Simulation summary

compound	symmetry	expt.	method	cell volume per atom [Å³/atom]
TmBi2O4Cl	P4/mmm	volume 16.29 Å³/atom (diffraction)	r²SCAN+rVV10	16.2
Li2MgTi3O8	R-3m	-	r²SCAN+U	10.6
Hg3SnSe2F6	P-3m1	-	r²SCAN+rVV10	19.8
FeBe	P4/mmm	-	r²SCAN	9.6
wurtz-stannite Cu2MnSiSe4	-	-	r²SCAN	21.7
Sr2CuFeO4	P4/mmm	-	r²SCAN+rVV10	14.5
LaAuAl	Cmc2_1	-	r²SCAN	23.9
YRh2SnSi	P4/nmm	-	r²SCAN	18.3
NaAuCl2	C2/m	-	r²SCAN+rVV10	24.8
ScAl	Cmcm	-	GGA-PBE	20.2
Li4Ba2PbO6	P2_1/m	-	r²SCAN	13.8
Y2Al3Si2	C2/m	volume 19.11 Å³/atom (293 K, diffraction)	GGA-PBE	19.2